When FeCuOSe (P3m1, no. 156) is calculated with HSE03 (remark: not the ground state), the largest single-site spin moment (m_max) is 3.600 μ_B. We ran r²SCAN on V3AgO8 (P21/m, no. 11) and found that its largest single-site spin moment (m_max) is 0.000 μ_B. When Pt4Eu3Ge16 (I4/mmm, no. 139) is calculated with PBE+U, the largest single-site spin moment (m_max) is 6.750 μ_B. We ran r²SCAN on Fe5ZnO8 (Cm) and found that its largest single-site spin moment (m_max) is 4.020 μ_B. When LaVO3 (lanthanum vanadite) (Pm-3m, no. 221) (at the lattice parameters of NdVO3) is calculated with LDA (remark: doubtful), the largest single-site spin moment (m_max) is 0.000 μ_B. When unstrained LaVO3 (distorted perovskite, Pnma) is measured, the ordered moment is 1.3 μB (for V, neutron scattering). When a free-standing 2D crystal of MnCdCl4 is calculated with r²SCAN, the largest single-site spin moment (m_max) is 4.424 μ_B. We ran PBE+U on VCaF7 (P21/m, no. 11) and found that its largest single-site spin moment (m_max) is 0.000 μ_B. We ran PBE on SnMnIn2Te4 (I-42m, no. 121) (under biaxial strain of -1.6% in the (001) plane) and found that its largest single-site spin moment (m_max) is 3.954 μ_B. We ran PBE on Ta5FeBi3 (P63/mcm) and found that its largest single-site spin moment (m_max) is 0.000 μ_B. When Co2MnCs3F9 (P63/mmc, no. 194) is calculated with r²SCAN, the largest single-site spin moment (m_max) is 4.600 μ_B. We ran PBE+U on Eu12Pd6Ge (Im-3) and found that its largest single-site spin moment (m_max) is 6.800 μ_B. When orthorhombic lutetium chromite (under biaxial strain of +1% in the (001) plane) is calculated with PBEsol (remark: not the ground state), the largest single-site spin moment (m_max) is 2.322 μ_B, the strain energy per atom is 2.289 meV/atom and the mean in-plane normal stress in the tension-positive convention is 3.508 GPa. In experiments on unstrained LuCrO3 (orthorhombic perovskite, Pnma), the ordered moment is 2.5 μB (for Cr, neutron diffraction). When AlFeLa2O6 (P4/mmm, no. 123) (at 5 GPa) is calculated with r²SCAN (remark: doubtful), the largest single-site spin moment (m_max) is 2.256 μ_B. When double perovskite barium nickel tungstate is calculated with PBE+U, the largest single-site spin moment (m_max) is 1.727 μ_B. Experimentally, Ba2NiWO6 (Fm-3m) has an ordered moment of 2.3 μB (perovskite, for Ni, neutron diffraction). When alpha-HFeO2 (under biaxial strain of +1.5% in the (001) plane) is calculated with PBE (remark: not the ground state), the largest single-site spin moment (m_max) is 3.829 μ_B and the mean in-plane normal stress in the tension-positive convention is 1.192 GPa. Experimentally, unstrained HFeO2 (α (goethite), Pnma) has an ordered moment of 4 μB (for Fe). We ran PBE on MnCdTe2 (R3m, no. 160) (remark: not the ground state) and found that its largest single-site spin moment (m_max) is 4.303 μ_B.